DFT results

## spinel In2CdO4
WC results
V/N: 14.2 Å^3/atom
experimental value: volume 13.75 Å³/atom (diffraction)

## Ti (P6/mmm), +1.6% biaxial strain in the (11-20) plane
MACE-MPA-0 (machine-learned potential) results
V/N: 17.3 Å^3/atom
experimental value: unstrained Ti (P63/mmc): volume 17.66 Å³/atom (diffraction)

## SnZnSeTe (Pm)
PET-OMat-S (machine-learned potential) results
V/N: 31.1 Å^3/atom

## InTi2C MAX phase
PET-MAD-S 1.6 (machine-learned potential) results
V/N: 15.0 Å^3/atom